[r²SCAN+U] PbCo(SeO3)2 (P2_1, #4): ΔHf = -1.12 eV atom⁻¹
[r²SCAN] Li6GaSi (Cm, #8): ΔHf = -0.26 eV atom⁻¹
[HSE] AlPO4 (C222): ΔHf = -2.76 eV atom⁻¹ [measured: AlPO4 (P3221): formation enthalpy = -1734 kJ/mol, or -2.995 eV/atom (298.15 K, HF solution calorimetry of Juza et al.)]
[r²SCAN] ScAl3N4 (Pm, #6): ΔHf = -1.63 eV atom⁻¹